DFT results

crystal; symmetry; case; method; result; measured
L12 trinickel aluminide; -; -; SCAN+rVV10; "D(E) averaged from about 0.4 eV below to about 0.4 eV above E_F 0.578 states/eV per atom; spin polarization around the Fermi energy -48.81 %; largest atomic spin magnetic moment 0.338 Bohr magnetons"; ordered moment 0.075 μB (cubic Cu3Au type (L1_2), for Ni, magnetisation)
VMoMn4; F-43m, cubic; -; DFT (LDA); D(E) averaged from about 0.4 eV below to about 0.4 eV above E_F 1.440 states/eV per atom; -
CsCl-type VRu; -; Bi(Ru), substituted fraction x = 1/16; DFT-PBEsol; D(E) averaged from about 0.4 eV below to about 0.4 eV above E_F 1.488 states/eV per atom; -
rhombohedral trinickel carbide; -; Br(C), substituted fraction x = 1/8; DFT-HSE06; D(E) averaged from about 0.4 eV below to about 0.4 eV above E_F 0.344 states/eV per atom; -
Nb3Cu; P4/nmm, tetragonal; -; HISS; D(E) averaged from about 0.4 eV below to about 0.4 eV above E_F 0.671 states/eV per atom; -
Ta2PtAl3; R-3m, rhombohedral; neutral Pt(Ta), calculated in a cell of 24 atoms; HSE12; D(E) averaged from about 0.4 eV below to about 0.4 eV above E_F 0.286 states/eV per atom; -
Ta6WC7; C2/m; neutral W-on-Ta antisite (site 1 of 3), 56-atom cell; DFT-r2SCAN; D(E) averaged from about 0.4 eV below to about 0.4 eV above E_F 0.324 states/eV per atom; -
Sc3Ir2NiSn3; P31m, trigonal; -; DFT-HSE06; D(E) averaged from about 0.4 eV below to about 0.4 eV above E_F 0.192 states/eV per atom; -
Sc5Sb3S; P6_3/mcm, hexagonal; In(Sc) (8-fold site), doped with 3.33% indium; DFT-r2SCAN; D(E) averaged from about 0.4 eV below to about 0.4 eV above E_F 0.665 states/eV per atom; -
Nb4O5; P42/nmc; -; OFR2; D(E) averaged from about 0.4 eV below to about 0.4 eV above E_F 0.318 states/eV per atom; -
In3Se4; R-3m, rhombohedral; -; DFT-r2SCAN; D(E) averaged from about 0.4 eV below to about 0.4 eV above E_F 0.193 states/eV per atom; -
TiTaW2; P4mm, tetragonal; neutral Vac(Ti), calculated in a cell of 32 atoms; DFT-HSE06; D(E) averaged from about 0.4 eV below to about 0.4 eV above E_F 0.814 states/eV per atom; -